Simulation summary

Crystal; Symmetry; System; Method; Remark; Result; measured
cubic Na3PSe4; -; -; PET-OMAD-S (machine-learned potential); -; "arithmetic mean of the Voigt and Reuss shear moduli 7.55 GPa; Young's modulus E in the Hill approximation 20.44 GPa; stiffness matrix element C11 39.05 GPa; stiffness matrix element C12 15.59 GPa; stiffness matrix element C44 5.58 GPa; Poisson's ratio (Voigt–Reuss–Hill average) 0.354"; -
MgCdZn8O10; P3m1; +2% uniaxial strain along [1-100], other dimensions held; PBEsol; -; calculated band gap Eg 0.24 eV; -
Ru; -; at a pressure of 8 GPa; rSCAN; -; average DOS within approximately ±0.2 eV of the Fermi level 0.763 states/eV per atom; -
Sr3CaCo2O6; Cm; -; r2SCAN; -; maximum spin magnetic moment on a single atom 2.510 Bohr magnetons; -
HfMoO5; #107; -; r2SCAN; doubtful; harmonic mean of the directional hole effective masses 1.547 m_0; -
RbCaBr2I; Pmma; -; PET-OMat-S+D3(BJ) (machine-learned potential); -; volume per atom 39.0 Å³/atom; -
AlB5As6; #38; -; GFN1-xTB (tight binding); -; volume per atom 17.5 Å³/atom; -
Cs4TiSnCl12; #123; at a pressure of 0.5 GPa; PBEsol; -; me* 2.98 m_0; -
LiBeAs; P4/nmm; +2.25% biaxial strain in the (110) plane; PBE; -; volume per atom 14.8 Å³/atom; unstrained LiBeAs (P4/nmm): volume = 14.57 Å³/atom (diffraction)
CaZn2Sb2; I4/mmm; at 4 GPa; PET-OMat-S (machine-learned potential); -; volume per atom 23.4 Å³/atom; CaZn2Sb2 (P-3m1) at ambient pressure: volume = 25.50 Å³/atom (diffraction)
ordered MgS0.5Se0.25Te0.25; #156; -; PBEsol; -; harmonic mean of the directional hole effective masses 0.470 m_0; -
BaAg2In; #166; -; PBE; -; heat of formation -0.30 eV per atom; -